First-principles data

19H-silicon carbide by Tersoff (force field) => volume per atom 9.8 Å^3/atom; vs observed: volume = 10.34 Å³/atom (diffraction)